{"formula": "Cu₆RbCsSe₄", "sg": "#8", "xc": "GW (G0W0@HSE06)", "calculated band gap Eg [eV]": 1.07}
{"formula": "CdPb₂Br₆", "sg": "#162", "case": "[11-20] axis strained uniaxially by -0.5%", "xc": "DFT-LDA", "calculated band gap Eg [eV]": 2.55}
{"formula": "Rb₂KCs₃O₆", "sg": "#44", "xc": "B1WC", "calculated band gap Eg [eV]": 3.27}
{"formula": "Ga₂Mg₂S₅", "sg": "#164", "case": "ε_biax = -2% in the (0001) plane", "xc": "r2SCAN+D3(BJ)", "calculated band gap Eg [eV]": 2.10}
{"formula": "SbS2", "sg": "C2/m", "case": "+3% biaxial strain in the (001) plane, other dimensions held", "xc": "rev-vdW-DF2", "calculated band gap Eg [eV]": 0.89}
{"formula": "Sc3Ni4Zn2", "sg": "C2/m", "xc": "r2SCAN+rVV10", "calculated band gap Eg [eV]": 0.00}
{"formula": "Ag3Zn", "sg": "Pm-3m", "case": "on the lattice of Ag3Hg", "xc": "HSE06 hybrid DFT", "calculated band gap Eg [eV]": 0.00}
{"formula": "Pd₃V", "sg": "#194", "case": "ε_biax = +1.5% in the (0001) plane", "xc": "HSE06 hybrid DFT", "calculated band gap Eg [eV]": 0.00}
{"formula": "Bi3GaS3Te3", "sg": "Pm", "case": "+2.4% biaxial strain in the (001) plane", "xc": "GW (G0W0@r2SCAN)", "calculated band gap Eg [eV]": 1.10}
{"formula": "NbWSe5", "sg": "P21/m", "case": "+2.4% biaxial strain in the (100) plane, other dimensions held", "xc": "r2SCAN+rVV10", "calculated band gap Eg [eV]": 0.00}
{"formula": "Zn₄Cd₂Mg₆Te₃Se₉", "sg": "#6", "xc": "DFT (PBEsol)", "calculated band gap Eg [eV]": 0.49}
{"formula": "Sn₂Zn₂As₃P", "sg": "#5", "xc": "LC-ωPBE", "calculated band gap Eg [eV]": 5.56}
{"formula": "Ga₂In₃BSb₆", "sg": "#156", "xc": "M11", "remark": "doubtful", "calculated band gap Eg [eV]": 2.58}
{"formula": "Cu₂La₂O₅", "sg": "#55", "case": "ε_biax = +0.8% in the (100) plane", "xc": "HSE06 hybrid DFT", "calculated band gap Eg [eV]": 0.00}
{"formula": "BiCuAg", "sg": "#139", "case": "with the lattice vectors of AgCuSn", "xc": "HSE06 hybrid DFT", "calculated band gap Eg [eV]": 0.00}
{"formula": "Pb₂SeTe", "sg": "#31", "case": "with the lattice vectors of Sn₂SeTe", "xc": "HSE06 hybrid DFT", "calculated band gap Eg [eV]": 0.38, "lab value": "unstrained PbSe0.5Te0.5 (alloy, Fm-3m): band gap = 0.3 eV (300 K, optical gap)"}